N$_{2}$NbTa (space group P$\bar{6}$m2, hexagonal)
functional: PET-OMat-S (machine-learned potential)
Voigt–Reuss–Hill shear modulus: 105.7 GPa
polycrystalline Young's modulus (Hill): 283.6 GPa
elastic constant C$_{11}$: 392.5 GPa
elastic constant C$_{12}$: 199.7 GPa
elastic constant C$_{13}$: 275.8 GPa
elastic constant C$_{33}$: 438.8 GPa

Al$_{4}$P$_{3}$Sb (space group Amm2, orthorhombic), at the lattice parameters of Al$_{4}$P$_{3}$As
functional: PBE
Voigt–Reuss–Hill shear modulus: 40.82 GPa
polycrystalline Young's modulus (Hill): 106.8 GPa
VRH Poisson's ratio: 0.308
isotropic aggregate V$_{P}$: 6.872 km/s
v$_{t}$ (polycrystal): 3.620 km/s

Al$_{2}$O$_{3}$ (alumina) (space group R$\bar{3}$, rhombohedral)
functional: PBEsol
Voigt–Reuss–Hill shear modulus: 130.9 GPa
polycrystalline Young's modulus (Hill): 321.7 GPa
elastic constant C$_{11}$: 457.9 GPa
elastic constant C$_{12}$: 127.0 GPa
elastic constant C$_{13}$: 74.67 GPa
experiment: Al2O3 (R-3c): shear modulus = 163.1 GPa; Al2O3 (α, R-3c): Young's modulus = 380 GPa

CeNi4Sn (space group Cmmm)
functional: MACE-MPA-0 (machine-learned potential)
Voigt–Reuss–Hill shear modulus: 51.81 GPa
polycrystalline Young's modulus (Hill): 136.9 GPa
VRH Poisson's ratio: 0.321
isotropic aggregate V$_{P}$: 4.731 km/s
v$_{t}$ (polycrystal): 2.429 km/s
Debye temperature from elastic wave velocities: 324.4 K